How well do first-principles methods describe KPbPS4 (Pnma)?

Volume: calculated: r2SCAN+rVV10 25.54 Å³/atom | lab: 26.24 Å³/atom (diffraction)